Computed values

Pd3S2 [R32]
functional: DFT (r2SCAN)
mean atomic volume: 17.2 Å3/atom

ScMnPt₂ [P4/mmm], substitutional Fe on the Mn site, 1 in 8
functional: DFT-PBEsol
DOS within ~0.4 eV of EF: 0.507 states/eV per atom
degree of spin polarisation around EF: -72.96 %
total magnetic moment per cell: 29.96 Bohr magnetons
maximum local spin moment: 3.738 Bohr magnetons

Ba₂CN₂Br₂ [C2/m]
functional: PET-MAD-S 1.6 (machine-learned potential)
bulk modulus B: 35 GPa

NaIrPb₂O₆ [R3]
functional: DFT (r2SCAN)
lattice constant a: 5.671 Å
c: 14.64 Å

Zr3IrGa5 [P-62m]
functional: hybrid DFT (HSE06)
computed band gap Eg: 0.00 eV

RbZn₂BO₃Br₂ [R32], substitutional Hg on the Zn site, 1 in 8
functional: r²SCAN0
computed largest gap near EF: 5.688 eV
computed energy gap between occupied and unoccupied states: 5.688 eV
observed: undoped RbZn2BO3Br2 (R32): optical gap = 5.79 eV (UV absorption edge)

ordered AlAs₀.₆P₀.₂Sb₀.₂ [Cm]
functional: DFT (r2SCAN)
bulk modulus B: 74 GPa

rhombohedral Sb [R-3m], Au substituting for Sb, 3.12% Au
functional: DFT-PBEsol
DOS within ~0.4 eV of EF: 0.358 states/eV per atom

Hf2TaRu [P4/mmm], Zr substituting for Hf, 1 in 16
functional: DFT (r2SCAN)
DOS within ~0.4 eV of EF: 0.806 states/eV per atom

Y₄Pd₂Ag [R3̄m]
functional: BEEF-vdW
remark: doubtful: it includes the strain energy of another functional's geometry
formation enthalpy: -0.51 eV per atom

WIr₂Rh [Amm2], neutral Rh on the W site (site 2 of 2), 32-atom cell, from the pure elements
functional: hybrid DFT (HSE06)
remark: doubtful: it includes the strain energy of another functional's geometry
formation energy E_f: 2.02 eV

Cs₃Rb₂CuBi₂ [R3̄m]
functional: DFT-PBEsol
mean atomic volume: 42.4 Å3/atom